[r2SCAN+rVV10] HgZnSe2 in No. 8, at 300 K: cubic forces at classical thermal displacements percent of harmonic = 25, four phonon percent of heat carrying phonons scattering = 36, tunnelling percent of conductivity = 14
[PBEsol with spin–orbit coupling] SrAu2Al2 in No. 129: superconducting temperature at other mu star (0.10) = 1.1 K, superconducting temperature at other mu star (0.16) = 0.34 K
[r2SCAN] AgScZrS4 in No. 74: electronic permittivity = 8.17, ionic permittivity = 15.7, refractive index = 2.86, birefringence = 0.070, reflectance below the gap = 0.232, electronic polarisability = 26.0 Å³ per formula unit
[r2SCAN] praseodymium gallate in No. 62, at 600 K: frequency below which heat is carried (50%) = 64 cm-1, frequency below which heat is carried (90%) = 346 cm-1
[r2SCAN] HP-potassium triborate, at 600 K: frequency below which heat is carried (50%) = 210 cm-1, frequency below which heat is carried (90%) = 793 cm-1
[r2SCAN] RbMgBO3 in No. 198, at 300 K: median free path (heat carriers) = 23 nm, median speed (heat carriers) = 2.5 km/s, median lifetime (heat carriers) = 7.2 ps
[r2SCAN+rVV10] tetragonal silver indium selenide (remark: without LO-TO splitting): highest zone-center phonon = 212 cm⁻¹; vs experiment: highest zone-centre phonon 219 cm⁻¹ (single crystal, polarised far-infrared reflectivity at room temperature)
[r2SCAN+rVV10] Ag2HgGeTeSe3 in No. 8: computed band gap with spin-orbit coupling = 0.00 eV
[r2SCAN] hexagonal zinc sulfide, at 600 K: frequency below which heat is carried in 100 nm grains (50%) = 71 cm-1, frequency below which heat is carried in 100 nm grains (90%) = 138 cm-1
[r2SCAN] anhydrite II (calcium sulfate): percent change of axes for 1 percent of volume (a) = 0.40, percent change of axes for 1 percent of volume (b) = 0.29, percent change of axes for 1 percent of volume (c) = 0.32
[r2SCAN with spin–orbit coupling] SrMg2CrN4 in No. 31: undoped Seebeck coefficient with scattering by density of states (900 K) = 560 μV/K
[r2SCAN] SrHgO2 in R-3m: mean longitudinal polar phonon = 44 meV
[r2SCAN+rVV10] NbS2Cl2 in No. 12, at 300 K: lattice thermal conductivity (a) = 7.5 W/(m K), lattice thermal conductivity (b) = 12 W/(m K), lattice thermal conductivity (c) = 1.9 W/(m K)
[r2SCAN] K4IrO4 in C2/m: vibrational free energy (50 K) = 44 meV/atom, vibrational free energy (100 K) = 41 meV/atom, vibrational free energy (200 K) = 24 meV/atom, vibrational free energy (298 K) = -3 meV/atom, vibrational free energy (600 K) = -124 meV/atom, vibrational free energy (1000 K) = -342 meV/atom
[r2SCAN with spin–orbit coupling] Ag3CuIn4Te8 in No. 81, mobile electrons (remark: The undoped crystal's own electrons and holes change the coefficient by 10 μV/K or more up to 10¹⁸ per cm³ at 600 K and up to 10¹⁸ at 900 K, and the second set's often at heavier doping and lower temperature too. Those values hang on the gap, and on giving electrons and holes the same relaxation time. r2SCAN usually makes a gap too narrow. HSE06 gives these bands a gap of 0.77 eV): highest power factor over relaxation time (with a coefficient of at least 100 microvolt per K, 600 K) = 2.3 ×10¹⁰ W/(m K² s)
[r2SCAN+U] NaCoRuCl6 in C2: mean on site force constant (Na) = 27 N/m, mean on site force constant (Co) = 97 N/m, mean on site force constant (Ru) = 286 N/m, mean on site force constant (Cl) = 88 N/m